With HSE, we obtain for a nanosheet of 1T-HfSe₂ in P-3m1, No. 164 (layer count 2) an electron affinity of 4.85 eV. Calculations on the (1 0 0) face of Sr₄Bi₂O in I4/mmm, No. 139 (film thickness 10.1 Å) with GGA-PBE yield an electron affinity of 2.61 eV. With r²SCAN, we obtain for the (10-10) surface of wurtzite CdTe in P63mc (16.2 Å film) an electron affinity of 4.11 eV. Experimentally, CdTe (F-43m) has an electron affinity of 4.4 eV (approximate value). With RPBE, we obtain for the (1 0 0) face of ZnSnO₃ in C2/m, No. 12 (film thickness 18.9 Å) an electron affinity of 5.26 eV. Calculations on the (1 1 0) face of ordered In₀.₅Al₀.₅N in I-42d, No. 122 (film thickness 8.3 Å) with PBE+rVV10L yield an electron affinity of 4.38 eV. Calculations on the (11-20) face of In₂GaP₃ in P3m1, No. 156 (film thickness 4.1 Å) with HSE06@PBE yield an electron affinity of 3.39 eV. Calculations on the (0 1 0) face of B₃N₂P in Cm, No. 8 (film thickness 5.3 Å) with PBE+D3(BJ) yield an electron affinity of 5.33 eV. Calculations on the (0 1 0) face of ordered NbAs₀.₅P₀.₅ in Imm2, No. 44 (film thickness 3.4 Å) with GGA-PBE yield an electron affinity of 4.78 eV. With r²SCAN, we obtain for a nanosheet of In₃GaSe₃S (remark: doubtful) an electron affinity of 4.37 eV. With HSE06@PBE, we obtain for a sheet of rhombohedral Bi2Se3 in R-3m (1 layer) an electron affinity of 4.80 eV. With optB88-vdW, we obtain for the (100) surface of GeSi2 in C2/m (11.7 Å film, hydrogen-capped) an electron affinity of 3.72 eV. Calculations on a sheet of GeBi2Te4 in R-3m (1 layer) with HSE yield an electron affinity of 4.22 eV. With PBE+D3(BJ), we obtain for a nanosheet of ordered Cd₀.₅Zn₀.₅Cl₂ in C2/m, No. 12 (1-layer) an electron affinity of 3.70 eV. With GGA-PBEsol, we obtain for the (0 1 0) face of InGa₂As₃ in Cmc2₁, No. 36 (film thickness 3.5 Å) an electron affinity of 3.61 eV. Calculations on the (110) surface of zinc-blende CdS in F-43m (18.5 Å film) with GGA-PBEsol yield an electron affinity of 4.66 eV. As measured, CdS (P63mc) has an electron affinity of 4.8 eV (single crystal, photoemission). Calculations on a nanosheet of BiInSe₂Te in R3m, No. 160 (layer count 3) with HSE06@PBE (remark: doubtful) yield an electron affinity of 4.67 eV. Calculations on the (11-20) face of HgCdSTe in P3m1, No. 156 (film thickness 4.4 Å) with r²SCAN yield an electron affinity of 3.68 eV. With WC, we obtain for a sheet of GeSb2Se4 in R3m (1 layer) (remark: doubtful) an electron affinity of 4.84 eV. With revTPSS, we obtain for the (0001) face of akimotoite (MgSiO₃) in R-3, No. 148 (film thickness 9.1 Å) an electron affinity of 0.80 eV. Calculations on the (0 1 0) face of In₂GaAsP₂ in Cc, No. 9 (film thickness 18.5 Å) with r²SCAN+D3(BJ) yield an electron affinity of 4.03 eV. With DFT-LDA, we obtain for the (11-20) surface of Hf2CoAuSn2 in R3m (4.4 Å film) an electron affinity of 4.04 eV. With GGA-PBE, we obtain for the (11-20) face of SrPbCl₄ in R-3m, No. 166 (film thickness 10.0 Å) an electron affinity of 2.72 eV. Calculations on the (0001) surface of β-Si3N4 in P63/m (5.9 Å film) with DFT-LDA yield an electron affinity of 4.23 eV. In experiments on Si3N4 (amorphous), the electron affinity is 2.1 eV. With DFT-LDA, we obtain for the (1 1 0) face of zinc-blende Si₀.₅Ge₀.₅ (hydrogen-terminated film, 21.5 Å thick) an electron affinity of 3.49 eV. With GGA-PBE, we obtain for the (1 0 0) face of ordered InP₀.₅As₀.₅ in Pmn2₁, No. 31 (film thickness 4.3 Å) an electron affinity of 3.57 eV. Calculations on the (100) surface of In5P3As2 in Imm2 (4.3 Å film) with GGA-PBE yield an electron affinity of 3.56 eV. Calculations on the (111) surface of Cu2O in Pn-3m (7.5 Å film) with PBE+U yield an electron affinity of 4.17 eV. Measurements on Cu2O (cuprite, Pn-3m) find an electron affinity of 3.3 eV (approximate). With HSE06@PBE, we obtain for the (11-20) face of ordered Ga₀.₅Al₀.₅N in P3m1, No. 156 (film thickness 7.9 Å) an electron affinity of 3.15 eV. Calculations on a slab model of the (001) surface of Sc₂InN₃ (~10 Å slab cut parallel to {110} of the cubic parent structure, with Y occupying the outermost Sc sites) with r²SCAN yield an electron affinity of 2.05 eV. Calculations on a nanosheet of orthorhombic Sb₂Se₃ (1-layer) with TPSS yield an electron affinity of 4.37 eV. As measured, Sb2Se3 (Pnma) has an electron affinity of 4.15 eV. With GGA-PBEsol, we obtain for the (010) surface of Sc3AlN4 in C2/m (7.8 Å film) an electron affinity of 2.92 eV. Calculations on a nanosheet of ordered GeS₀.₅Se₀.₅ (with -1.2% equibiaxial strain applied in the sheet plane) with GGA-PBEsol yield an electron affinity of 3.46 eV.